Computed values

With r2SCAN+D3(BJ), we obtain for InGa4AlP6 in R3 a static permittivity of 11.
With DFT-r2SCAN, we obtain for ScBa2TaO6 in Amm2, no. 38 (at the lattice parameters of ScPb2TaO6) a calculated band gap of 2.0 eV. Experiment gives unstrained ScBa2TaO6 (Fm-3m) a band gap of 4.66 eV (powder, diffuse reflectance).
With EAM (force field), we obtain for FeAu7 in I4/mmm (+1% uniaxial strain along [110]) a volume of 16 Å³ per atom.
Calculations on Al4TeSe2S in P3m1, no. 156 (at the lattice parameters of Ga4TeSe2S) with PBE+D3(BJ) (remark: without LO-TO splitting) yield a top optical phonon of 458 cm⁻¹.
With DFT-PBE, we obtain for Hg4SSeTe2 in Pm (at 1.5 GPa) a volume of 32 Å³ per atom.
With DFT-PBE, we obtain for Y2V17B3 in R-3m, no. 166 a net moment of 0.0 μB per atom.
Calculations on hexagonal yttrium sesquioxide in P-3m1, no. 164 (+0.5% (0001) biaxial strain) with DFT-PBE yield a strain normal to the (0001) plane of -0.538 %.
Calculations on SnGeSi in Pmm2, no. 25 (ε_[001] = +1.5%, uniaxial) with DFT-r2SCAN yield a lattice constant a of 4.122 Å, a lattice constant b of 4.153 Å, a lattice constant c of 18.02 Å, a density of 4.724 g/cm³, a mean distance to the nearest neighbour of 2.517 Å and a shortest distance from Si to its first shell of neighbours of 2.429 Å.
Calculations on orthorhombic perovskite strontium zirconium trioxide in Pnma, no. 62 (ε_[010] = +1.5%, uniaxial) with DFT-PBEsol (remark: doubtful) yield a hole mass (harmonic mean over directions) of 4.996 m_e.
Calculations on TaNiIn2 in I4/mmm, no. 139 with PW91 yield a density of states within about 0.2 eV of the Fermi level of 1.345 states/eV per atom and a mean Fermi velocity of 2.041 10⁵ m/s.
With DFT-PBEsol, we obtain for rock-salt VN in Fm-3m (remark: doubtful: the cell's symmetry or starting geometry may have kept it from a lower structure) a bulk modulus of 345 GPa. Measurements on VN (B1, Fm-3m) find a bulk modulus of 268 GPa (film on MgO substrate, may not reflect bulk value).
With DFT-PBEsol, we obtain for wurtzite SiGe (-1.6% (0001) biaxial strain) (remark: without LO-TO splitting) a top optical phonon of 417 cm⁻¹. As measured, Si0.5Ge0.5 (diamond-type random alloy, Fd-3m) has a highest zone-centre phonon of 490 cm⁻¹ (film, 300 K, Raman scattering).
Calculations on Pb4SSe2Te in P3m1, no. 156 with DFT-r2SCAN (remark: doubtful) yield a mean electron mass of 0.26 electron masses.
Calculations on MgZnO2 in P3m1 (+1.6% uniaxial strain along [0001], other dimensions held) with DFT-PBE (remark: without LO-TO splitting) yield a top optical phonon of 507 cm⁻¹.
Calculations on Ge3SiO8 in C2/m, no. 12 with DFT (LDA) yield an energy relative to the P2/m order of -2.362 meV/atom.
Calculations on ThSbTe in P4/nmm, no. 129 with DFT-r2SCAN yield a bulk modulus of 73 GPa.